Calculated properties

Compound & Space group & Functional & Volume [Å³ per atom] & expt. \\
\hline
Bi2SbTe3 & P-3m1 & r2SCAN+rVV10 & 34.2 & - \\
Ag$_4$O$_3$ & No. 141 & HSE06 & 16.2 & - \\
OSnTi$_3$ & No. 221 & r²SCAN & 14.9 & - \\
La2MgIn8 & P4/mmm & r²SCAN & 26.9 & - \\
In$_5$La$_3$O$_{12}$ & No. 230 & HSE06 & 14.9 & - \\
F$_6$Mn$_2$Sr & No. 162 & r2SCAN+U & 15.3 & - \\
CaNbO$_4$ & No. 14 & HSE06 & 12.6 & - \\
SSc$_2$Si & No. 166 & r²SCAN & 19.2 & - \\
Hf2NS & P63/mmc & r²SCAN & 14.3 & - \\
Pt$_3$RhSb$_8$ & No. 10 & r2SCAN+rVV10 & 23.2 & - \\
Ag$_3$NaO$_2$ & No. 72 & HSE06 & 16.3 & volume 16.00 Å³/atom (diffraction) \\
Ir$_2$Mo & No. 71 & r²SCAN & 14.6 & - \\
H-phase AlNTi$_2$ & - & r²SCAN & 13.1 & - \\
NiO$_{12}$P$_4$Zn & No. 15 & r2SCAN+U & 11.7 & volume 11.65 Å³/atom (diffraction) \\
titanium silicocarbide (Ti$_3$SiC$_2$) & No. 194 & r²SCAN & 12.0 & volume 11.96 Å³/atom (diffraction) \\
Co1 Cu1 Mn4 S8 & F$\bar{4}$3m & r²SCAN & 17.3 & - \\
Bi$_3$InTe$_6$ & No. 8 & r2SCAN+rVV10 & 34.1 & - \\
H$_3$LiMg & No. 161 & r²SCAN & 9.4 & - \\
PtScZn & No. 63 & r²SCAN & 17.1 & - \\
Bi$_3$S$_3$Se & No. 11 & r2SCAN+rVV10 & 28.1 & - \\
HgNiTm$_4$ & No. 216 & r²SCAN & 23.7 & - \\
ordered MgSn$_{0.5}$Si$_{0.5}$As$_2$ & No. 82 & r²SCAN & 25.4 & - \\
copper germanium telluride (Cu$_2$GeTe$_3$) & No. 44 & r²SCAN & 26.8 & - \\
Ag$_2$CdSSe$_3$Sn & No. 8 & r²SCAN & 27.1 & - \\